DFT results

Al3SbAs2 (P-3m1)
functional: HSEsol
calculated band gap E_g: 0.0 eV

Ba3La6CoCu2 (P-31c)
functional: r2SCAN
calculated band gap E_g: 0.0 eV

C26H10N4O4 (P-1, triclinic)
functional: HSE06+D3(BJ)
calculated band gap E_g: 0.7 eV

CaMgPH (R-3m, rhombohedral), +1% equibiaxial strain in (0001)
functional: HLE17
calculated band gap E_g: 2.1 eV

Pd6AuCu (P4/mmm, tetragonal), ε_[001] = +2.4%, uniaxial
functional: HSE06
calculated band gap E_g: 0.0 eV

C10H7Sb3 (P-1, triclinic)
functional: HSE06+D3
calculated band gap E_g: 1.5 eV

scandium phosphide (ScP) (P63/mmc, hexagonal)
functional: HSE06
calculated band gap E_g: 0.0 eV
measured: ScP (Fm-3m): band gap = 1.1 eV (p to d gap)

Nb2Si3C5 (I-4m2), -2.4% biaxial strain in the (001) plane
functional: PBEsol
calculated band gap E_g: 0.0 eV

KLi2LaI6 (R3, rhombohedral)
functional: HSE06
calculated band gap E_g: 4.4 eV

PbMgAsO4F (C2/c), on the lattice of CaMgAsO4F
functional: HSE06
calculated band gap E_g: 4.7 eV

C16H4Cl4N4 (P-1, triclinic), -0.5% equibiaxial strain in (001)
functional: rVV10
calculated band gap E_g: 1.5 eV

Ag2NiGeSe4 (I-4, tetragonal), alternating spin-up and spin-down (110) planes
functional: HISS
remark: doubtful
calculated band gap E_g: 1.6 eV

Cu2ZnGeTe4 (Ama2, orthorhombic)
functional: HSE06
calculated band gap E_g: 0.0 eV

Cd5Hg2Te7 (R3m, rhombohedral)
functional: LDA
remark: doubtful: the gap is so narrow that the bands may be crossed or inverted
calculated band gap E_g: 0.0 eV

U2Ni3Al (P63/mmc, hexagonal)
functional: HSE06
calculated band gap E_g: 0.0 eV

CsRbK2Pt2Te4 (C2, monoclinic), +0.5% equibiaxial strain in (010)
functional: HSE06
calculated band gap E_g: 1.7 eV

Pd3InSn2 (P-6m2, hexagonal), at a pressure of 3 GPa
functional: PBEsol
calculated band gap E_g: 0.0 eV

tungsten trisulphide (WS3) (Pm-3m, cubic), ε_[111] = -0.5%, uniaxial
functional: TM
calculated band gap E_g: 0.0 eV

HfMoSn2Se8 (C2/m, monoclinic), -0.75% equibiaxial strain in (010)
functional: r2SCAN+rVV10
calculated band gap E_g: 0.0 eV

Co2PdSe4 (P1, triclinic), chemically ordered, P1
functional: HSEsol
calculated band gap E_g: 0.0 eV

In3Al2P4As (R3m, rhombohedral)
functional: PBEsol
calculated band gap E_g: 0.8 eV

In3Al3P5Sb (P3m1, trigonal)
functional: MS-B86bl
calculated band gap E_g: 0.0 eV

rubidium hexafluorobromate(V) (RbBrF6) (R-3m, rhombohedral), same cell size and shape as CsBrF6
functional: EV93
calculated band gap E_g: 3.9 eV

copper metavanadate (CuV2O6) (P-1, triclinic)
functional: HSE06
calculated band gap E_g: 3.5 eV

MoO3 (Cmcm)
functional: LDA
calculated band gap E_g: 0.0 eV
measured: MoO3 (Pnma): optical gap = 3.05 eV (approximate)

Y6IrO12 (R-3), +3% uniaxial strain along [0001]
functional: HSE06
calculated band gap E_g: 2.1 eV

RhCo5 (C2/m, monoclinic)
functional: PBEsol
calculated band gap E_g: 0.0 eV

K4WO5 (I4)
functional: HSE06
calculated band gap E_g: 4.8 eV

Sr3PbS4 (P4/mmm)
functional: LDA
calculated band gap E_g: 1.2 eV

Cs3KRb2O6 (Imm2), +2.4% biaxial strain in the (001) plane, other dimensions held
functional: r2SCAN
calculated band gap E_g: 2.1 eV

2H-WTe2 (P63/mmc), at 1 GPa
functional: rev-vdW-DF2
calculated band gap E_g: 0.7 eV
measured: WTe2 (1T' monolayer, Pmn21): band gap = 0.06 eV (monolayer, film, doped, ARPES)

HgZnSe2 (Cm), Pm order with 50% unlike pairs
functional: SCAN0
calculated band gap E_g: 1.5 eV